First-principles data

formula, symmetry, system, functional, calculated band gap [eV], observed
BeMg₂SeTe₂, Imm2, +1.2% biaxial strain in the (010) plane, PBEsol+SOC, 1.67, -
C₈H₈O₂Te₂, P1̄, at 1.5 GPa, r2SCAN+D3(BJ)-ATM+SOC, 0.00, -
Cd₈SeS₃Te₄, Pm, at 3 GPa, r2SCAN, 0.49, -
guanajuatite (bismuth(III) selenide), -, -, r2SCAN, 1.27, "Bi2Se3 (trigonal layered, R-3m): band gap = 0.2 eV (optical measurement)"